SnGeSi [P3m1, #156]
functional: LDA
density of states within about 0.2 eV of the Fermi level: 0.044 states/eV per atom

ScAlGe [P-62m]
functional: HSE06
density of states within about 0.2 eV of the Fermi level: 0.335 states/eV per atom

Ca3AlO [Pm-3m, #221]
functional: TM
density of states within about 0.2 eV of the Fermi level: 0.695 states/eV per atom

TiAg2 [P6/mmm]
functional: LDA
density of states within about 0.2 eV of the Fermi level: 0.790 states/eV per atom
mean Fermi velocity: 4.002 10⁵ m/s

ZrRh2Li [P4/mmm, #123]
functional: rev-vdW-DF2
density of states within about 0.2 eV of the Fermi level: 0.489 states/eV per atom
mean Fermi velocity: 4.688 10⁵ m/s

Ba2In3Sn [Cm, #8]
functional: AM05
density of states within about 0.2 eV of the Fermi level: 0.452 states/eV per atom

Au2GeSTe2 [P3m1, #156], constrained to the In2GeSTe2 lattice
functional: M06-SX
remark: doubtful: a control may not isolate what it is meant to, or may not be quite as described
density of states within about 0.2 eV of the Fermi level: 0.370 states/eV per atom

La2SbO2 [I4/mmm]
functional: LDA+U
density of states within about 0.2 eV of the Fermi level: 0.172 states/eV per atom

MnNi4Ga3 [R-3m, #166]
functional: r²SCAN+rVV10
density of states within about 0.2 eV of the Fermi level: 0.470 states/eV per atom
spin polarisation near the Fermi level: -25.60 %
largest spin moment on one atom: 3.778 μB

fluorite-type NiSi2, +3% uniaxial deformation along [110], cell otherwise fixed
functional: r²SCAN+rVV10
density of states within about 0.2 eV of the Fermi level: 0.279 states/eV per atom
mean Fermi velocity: 6.589 10⁵ m/s
Drude plasma energy (mean over directions): 5.396 eV
resistivity times mean free path, ρλ (mean over directions): 13.70 10⁻¹⁶ Ω m²
energy relative to the unstrained cell: 8.668 meV/atom
uniaxial stress, positive in tension: 7.101 GPa
experiment: unstrained NiSi2 (Fm-3m): plasma energy 4.6 eV

CoPt3 [C2/m, #12], +3.6% isotropic strain within the (001) plane
functional: LDA
density of states within about 0.2 eV of the Fermi level: 1.388 states/eV per atom
mean Fermi velocity: 2.939 10⁵ m/s
spin polarisation near the Fermi level: -33.30 %
largest spin moment on one atom: 1.985 μB
experiment: unstrained CoPt3 (Pm-3m): ordered moment 1.64 μB (for Co, polarized neutron diffraction)

NiAs-type TiS, ε_[1-100] = -2.4%, uniaxial
functional: vdW-DF2
density of states within about 0.2 eV of the Fermi level: 0.771 states/eV per atom
mean Fermi velocity: 2.357 10⁵ m/s
energy relative to the unstrained cell: 2.945 meV/atom
uniaxial stress, positive in tension: -2.800 GPa